First-principles data

Crystal  Space group  Case  Functional  Remark  Heat of formation [eV/atom]  experimental value
orthorhombic Pt2Al  Pnma, orthorhombic  -  vdW-DF2  doubtful: it includes the strain energy of another functional's geometry  -0.76  Pt2Al (Pmma): formation enthalpy -264 kJ/mol, or -0.9121 eV/atom (quoted from the de Boer 1988 and Pretorius 1991 compilations)
monoclinic V2OH2F2  C2/c, monoclinic  -  LDA  doubtful: it includes the strain energy of another functional's geometry  -1.60  -
orthorhombic Ag2BiInS4  Pmn21, orthorhombic  -  optB86b-vdW  doubtful: it includes the strain energy of another functional's geometry  -0.35  -
cubic Ti2Co  Fd-3m, cubic  -  vdW-DF2  -  -0.30  -
monoclinic Zr3W3C5  Cm, monoclinic  -  PBEsol  -  -0.54  -
trigonal Ba2SrCd6N6  P-31m, trigonal  -  PET-MAD-S 1.6 (machine-learned potential)  -  -0.11  -
orthorhombic Ag2TlAsS4  I222, orthorhombic  -  MACE-MPA-0 (machine-learned potential)  doubtful: it relaxed to a cell whose proportions differ from the given one's by over 8%  -0.16  -
RbSr2TaO5  Immm  -  r2SCAN  -  -2.99  -
rhombohedral Ga7P2As3Sb2  R3m, rhombohedral  -  r2SCAN+rVV10  -  -0.34  -
Sc6GeS5  C2/m  -  PET-OMat-S (machine-learned potential)  -  -1.71  -
tetragonal SrPdAuAs2  P4/nmm, tetragonal  -  LDA  doubtful: it includes the strain energy of another functional's geometry  -0.70  -
monoclinic CuP2  P21/c, monoclinic  -  PBEsol+D3(BJ)  doubtful: it includes the strain energy of another functional's geometry  -0.11  formation enthalpy -29 kcal/mol (298 K)
monoclinic HfZrTiS3Se3  Cm, monoclinic  -  vdW-DF2  doubtful: it includes the strain energy of another functional's geometry  -1.49  -
rhombohedral Co2AgCu  R-3m, rhombohedral  -  HSE06  doubtful: it includes the strain energy of another functional's geometry  0.21  -
triclinic Gd3CuO6  P-1, triclinic  -  PBEsol  -  -2.81  -
monoclinic TiCo2Se3  P21/m, monoclinic  two-dimensional structure, number of layers: 1  HSE06  doubtful: it includes the strain energy of another functional's geometry  -0.81  -
monoclinic Zr2NbTe6  C2/m, monoclinic  -  r2SCAN+D3(BJ)  -  -0.84  -
monoclinic RbKLiAs  P21/m, monoclinic  -  HSE06  doubtful: it includes the strain energy of another functional's geometry  -0.50  -
monoclinic ZnCdO4  P21/c, monoclinic  -  MACE-MPA-0 (machine-learned potential)  -  -0.78  -
AgCu3In  P-1  -  PET-OMat-S (machine-learned potential)  -  0.04  -
trigonal Co2GaGe2  P-3m1, trigonal  -  rMS-RPBEl  doubtful: it includes the strain energy of another functional's geometry  -0.24  -
hexagonal RuIr  P-6m2, hexagonal  -  GAM  doubtful: it includes the strain energy of another functional's geometry  -0.01  -
rhombohedral CsO3Br  R3m, rhombohedral  -  r2SCAN  -  -0.73  formation enthalpy -374 kJ/mol (298 K)
monoclinic SiGeS4  P21, monoclinic  -  LDA  -  -0.60  -
monoclinic Cd2TaN3  C2/m, monoclinic  -  HSE06  doubtful: it includes the strain energy of another functional's geometry  -0.15  -
tetragonal HfTa2Mn3  P4/mmm, tetragonal  -  PBEsol  -  -0.24  -
monoclinic RbAgInCl6  C2, monoclinic  -  PBEsol  -  -1.11  -
NaFeGe2O6  C2/c  -  PBEsol  not the ground state  -1.63  -
AuAgGe4P4  P2/c  -  HSE06  doubtful: it includes the strain energy of another functional's geometry  0.22  -
triclinic Ca3Bi3As2PSeS2  P1, triclinic  -  HSE06  -  -0.97  -
tetragonal Cu2Bi2O2SSe  P4mm, tetragonal  -  PBEsol+D3(BJ)  doubtful: it includes the strain energy of another functional's geometry  -0.79  -
monoclinic Al2Ga2NPAs2  C2, monoclinic  -  mBEEF  -  -0.54  -